Calculated properties

Q: What does SevenNet-l3i5 (machine-learned potential) give for B1 MgTe?
A: The E_form is -0.79 eV per atom.
When MgTe (P63mc) is measured, the formation enthalpy is -208 kJ/mol, or -1.08 eV/atom (powder, tabulated experimental enthalpy).

Task: estimate the GGA-PBE result for W2CrMoN4 in P-3m1 (m/n superlattice, m = 1, n = 1) (remark: doubtful: it includes the strain energy of another functional's geometry).
Answer: E_form -0.36 eV per atom

Task: estimate the GGA-PBE result for SnPbGeSi in P-4m2 (m/n superlattice, m = 2, n = 2) (remark: doubtful: it includes the strain energy of another functional's geometry).
Answer: E_form 0.24 eV per atom

Q: What does MACE-MPA-0 (machine-learned potential) give for Co2Ir2NiCu3 in P1 (2 + 2 superlattice)?
A: The E_form is 0.12 eV per atom.

Q: What does GGA-PBE give for ScInAlN3 in Cm?
A: The E_form is -0.96 eV per atom.

Q: What does DFT-LDA give for Ba2CuO2Br in R-3m?
A: The E_form is -2.28 eV per atom.

Task: estimate the SCAN result for NiAs-type MoN (remark: doubtful: it includes the strain energy of another functional's geometry).
Answer: E_form -0.47 eV per atom
Experiment gives MoN (phase not stated) a formation enthalpy of -70 kJ/mol.

Task: estimate the GGA-PBEsol result for MgCdSi2P4 in I-4.
Answer: E_form -0.32 eV per atom

Q: What does GGA-PBE give for rhombohedral BiAlO3 in R3c (remark: doubtful: it includes the strain energy of another functional's geometry)?
A: The E_form is -2.04 eV per atom.

Task: estimate the GGA-PBEsol result for WGeSi in I4mm.
Answer: E_form -0.21 eV per atom

Task: estimate the GGA-PBE result for CaMgAsI in Pmm2 (remark: doubtful: it includes the strain energy of another functional's geometry).
Answer: E_form -0.92 eV per atom

Q: What does PET-OMat-S (machine-learned potential) give for Ca2Mg2As2IBr in Pmm2 (m/n superlattice, m = 1, n = 1)?
A: The E_form is -1.00 eV per atom.

Q: What does DFT-LDA give for PdNiTe2Se2 in P2/m (m/n superlattice, m = 1, n = 1) (remark: doubtful: it includes the strain energy of another functional's geometry)?
A: The E_form is -0.32 eV per atom.

Task: estimate the r2SCAN meta-GGA result for ScTaO4 in Cmmm.
Answer: E_form -3.43 eV per atom

Q: What does DFT-LDA give for a two-dimensional crystal of SnSiCS (remark: doubtful: it includes the strain energy of another functional's geometry)?
A: The E_form is 0.31 eV per atom.

Task: estimate the PET-OMAD-S (machine-learned potential) result for ScNbSi2 in Pmn21.
Answer: E_form -0.81 eV per atom

Q: What does r2SCAN+rVV10 give for MoGeSi in I4mm (remark: doubtful: it includes the strain energy of another functional's geometry)?
A: The E_form is -0.29 eV per atom.

Task: estimate the PET-OMAD-S (machine-learned potential) result for Na2Zn3Te4 in P-43m.
Answer: E_form -0.41 eV per atom

Task: estimate the GGA-PBE result for VCrMo2N4 in P-3m1 (m/n superlattice, m = 2, n = 2) (remark: doubtful).
Answer: E_form -0.61 eV per atom

Q: What does SCAN give for PtPdGe2 in Pmc21 (remark: doubtful: it includes the strain energy of another functional's geometry)?
A: The E_form is -0.56 eV per atom.

Task: estimate the GGA-PBE result for Au2CuPdIn3Sn in Pmm2 (m/n superlattice, m = 3, n = 3).
Answer: E_form -0.21 eV per atom

Q: What does PET-MAD-S 1.6 (machine-learned potential) give for LiNbNCl in P-6m2?
A: The E_form is -1.06 eV per atom.

Q: What does SevenNet-0 (machine-learned potential) give for LaCeCu2Sn2 in P-3m1 (m/n superlattice, m = 1, n = 1)?
A: The E_form is -0.55 eV per atom.

Task: estimate the GGA-PBEsol result for CuNiInSb in P21 (m/n superlattice, m = 2, n = 2).
Answer: E_form 0.00 eV per atom

Task: estimate the GGA-PBE result for TiMoN2 in P-6m2 (remark: doubtful: it includes the strain energy of another functional's geometry).
Answer: E_form -0.93 eV per atom

Q: What does GGA-PBEsol give for Co2Zn2O2TeSe in P3m1 (m/n superlattice, m = 2, n = 2)?
A: The E_form is -0.29 eV per atom.

Task: estimate the MACE-MPA-0 (machine-learned potential) result for In2GaSb3 in I-4m2.
Answer: E_form -0.13 eV per atom

Q: What does PBE+D3(BJ) give for Hf2Br3Cl3 in P-62m?
A: The E_form is -1.68 eV per atom.

Task: estimate the DFT-LDA result for MgSn2I6 in P-31m.
Answer: E_form -0.95 eV per atom

Q: What does SevenNet-0 (machine-learned potential) give for InAlSbAs in Pmm2?
A: The E_form is -0.25 eV per atom.

Q: What does GGA-PBEsol give for FeCoPtNi in R3m (remark: doubtful: it includes the strain energy of another functional's geometry)?
A: The E_form is 0.05 eV per atom.

Q: What does WC give for TaSnC2 in P3m1 (m/n superlattice, m = 4, n = 4) (remark: doubtful: it includes the strain energy of another functional's geometry)?
A: The E_form is 0.41 eV per atom.